Computed values

[PBEsol] NbMoO5 [P4/nmm]: mean atomic volume = 13.9 Å^3/atom
[HSE06] hexagonal close-packed Ta: mean atomic volume = 18.4 Å^3/atom [lab value: Ta (P-421m): volume 18.44 Å³/atom (295 K, diffraction)]
[PBEsol] BaRuPtO6 [P-31c]: mean atomic volume = 14.8 Å^3/atom
[LDA] Pb4SnS3Se2 [I4/mmm]: mean atomic volume = 25.3 Å^3/atom